hexagonal NbCrAlC in P-6m2, #187, ε_biax = +2.4% in the (11-20) plane | DFT-PBEsol | mean atomic volume 13.1 Å3/atom
chalcopyrite zinc tin antimonide, +1.6% [001] uniaxial strain | PET-MAD-S 1.6 (machine-learned potential) | mean atomic volume 31.6 Å3/atom
monoclinic TaVO4 in P21/c, #14 | DFT-PBEsol | calculated density 7.511 g/cm³ | average nearest-neighbour interatomic distance 1.982 angstrom | a 5.541 angstrom | b-axis lattice constant 4.703 angstrom | cell parameter along the c axis 5.557 angstrom | lattice angle β of the conventional cell 115.4 deg
zinc-blende Si0.5Ge0.5 | GFN1-xTB (tight binding) | mean atomic volume 23.1 Å3/atom
cubic C (carbon) in Fd-3m, #227 | DFT (LDA) | mean atomic volume 5.6 Å3/atom; vs experiment: volume = 5.67 Å³/atom (diffraction)
zinc-blende AlAs in F-43m | GFN1-xTB (tight binding) | mean atomic volume 21.7 Å3/atom; vs experiment: volume = 22.67 Å³/atom (diffraction)
rock-salt RbBr in Fm-3m, -2% uniaxial strain along [001] | GW (G0W0@PBE) | calculated Eg 6.79 eV; vs experiment: unstrained RbBr (NaCl structure, Fm-3m): band gap = 7.2 eV
monoclinic Ta3W2Ru5 in P2/m, #10, ε_biax = -2% in the (001) plane | DFT-PBE (remark: doubtful) | energy relative to the unstrained structure 15.11 meV atom⁻¹
hexagonal TiMo3N4 in P-6m2, #187, ε_biax = +0.75% in the (0001) plane | DFT-PBE | a 2.878 angstrom | cell parameter along the c axis 11.29 angstrom | calculated density 8.033 g/cm³ | average nearest-neighbour interatomic distance 2.157 angstrom | smallest first-neighbour distance of titanium 2.166 angstrom | distance from titanium to the furthest atom in its first coordination sphere 2.166 angstrom
TaAs in I41md | DFT-PBE (remark: doubtful: it includes the strain energy of another functional's geometry) | E_form -0.51 eV atom⁻¹
Co in P4132 | DFT-PBEsol | mean atomic volume 10.6 Å3/atom; vs experiment: Co (Fm-3m): volume = 11.13 Å³/atom (diffraction)
monoclinic B6N3AsP2 in Cm, #8, ε_biax = +1% in the (001) plane | DFT-PBEsol | a 15.35 angstrom | b-axis lattice constant 2.923 angstrom | cell parameter along the c axis 4.813 angstrom | calculated density 3.748 g/cm³ | average nearest-neighbour interatomic distance 1.690 angstrom | smallest first-neighbour distance of boron 1.571 angstrom
orthorhombic Ti2GeO6 in C222, #21 | GW (G0W0@PBE) | calculated Eg 6.12 eV
beta-niobyl phosphate in Pnma, #62 | MACE-MPA-0+D3(BJ) (machine-learned potential) | E_form -2.60 eV atom⁻¹
hexagonal CoSi (cobalt monosilicide) in P63/mmc, #194 | DFT (LDA) (remark: doubtful: it includes the strain energy of another functional's geometry) | energy relative to the P213 phase 266.4 meV atom⁻¹
tetragonal ordered Mg0.5Zn0.5O in P-4m2, #115, +2% biaxial strain parallel to (001), zero out-of-plane strain | rigid-ion Morse (force field) | energy relative to the unstrained structure 7.864 meV atom⁻¹ | mean in-plane normal stress in the tension-positive convention 5.059 GPa
tetragonal BaSrHf2O6 in P4/mmm, #123, ε_biax = -1% in the (001) plane | GLLB-SC (remark: doubtful) | hole effective mass mh* harmonically averaged over directions 1.664 mₑ
tetragonal ordered Sc0.5Ga0.5N in P4/mmm, #123 | DFT-PBEsol | mean atomic volume 10.4 Å3/atom
cubic La2ScAlO6 in Fm-3m, #225 | HSEsol | calculated Eg^dir 4.416 eV
NiAs-type manganese monoselenide, +0.5% [1-100] uniaxial strain | DFT-PBE | largest local spin magnetic moment μ_spin 4.056 Bohr magnetons | energy relative to the unstrained structure 0.088 meV atom⁻¹ | applied uniaxial stress (σ > 0 for tension) 0.373 GPa
SnSe (stannous selenide), 2D sheet, biaxial in-plane strain ε = +2% | DFT-r2SCAN (remark: doubtful: it relaxed to a cell whose proportions differ from the given one's by over 8%) | average electron effective mass 0.19 mₑ
cubic ordered Sn0.125Si0.375Ge0.5 in P-43m, #215, ε_biax = -1% in the (001) plane | HSE06@PBE | calculated Eg^dir 0.684 eV
hexagonal B2NP in P-6m2, #187 | rev-vdW-DF2 | E_form 0.13 eV atom⁻¹
SnSi3 in P-4m2, +1.2% shear strain between [001] and [100] | DFT-PBEsol | energy relative to the unstrained structure 0.530 meV atom⁻¹ | tangential stress 0.619 GPa
B19 MoIr in Pmma, #51, +2% [010] uniaxial strain | DFT-PBEsol | near-Fermi-level density of states (DOS, window half-width ≈ 0.2 eV) 0.679 states/eV per atom | mean Fermi velocity ⟨vF⟩ 5.616 10⁵ m/s | energy relative to the unstrained structure 9.870 meV atom⁻¹ | applied uniaxial stress (σ > 0 for tension) 10.47 GPa
B5P3N2 in R3m | DFT-PBEsol | calculated Eg^dir 1.086 eV
cubic Al2Cu in Fm-3m, #225, at 20 GPa | optB88-vdW | mean atomic volume 14.1 Å3/atom; vs experiment: Al2Cu (I4/mcm) at ambient pressure: volume = 14.96 Å³/atom (diffraction)
hexagonal BaZrSe3 in P63/mmc, at 2 GPa | DFT-PBE | a 7.114 angstrom | cell parameter along the c axis 6.324 angstrom | calculated density 5.577 g/cm³ | average nearest-neighbour interatomic distance 2.857 angstrom | smallest first-neighbour distance of barium 3.559 angstrom | distance from barium to the furthest atom in its first coordination sphere 3.710 angstrom
orthorhombic CdMg4SSe4 in Imm2, #44 | PET-MAD-S 1.6 (machine-learned potential) | incompressibility 50 GPa
trigonal Al4Te2SeS in P3m1, #156 | HSE06@PBE | calculated Eg 1.55 eV
tetragonal Na3AuBr4 in I4/mmm, #139 | PET-OMAD-S (machine-learned potential) | mean atomic volume 24.9 Å3/atom
monoclinic AlIn2Ga3As6 in Cm, #8, shear strain of +2.4% between the [001] and [010] directions | HSE06@PBE | calculated Eg^dir 0.728 eV